Computed values

crystal  case  theory  V/N [Å3/atom]  experiment
hexagonal diamond Sn  -3% (11-20) biaxial strain  GFN1-xTB (tight binding)  33.5  unstrained Sn (I41/amd): volume = 27.05 Å³/atom (diffraction)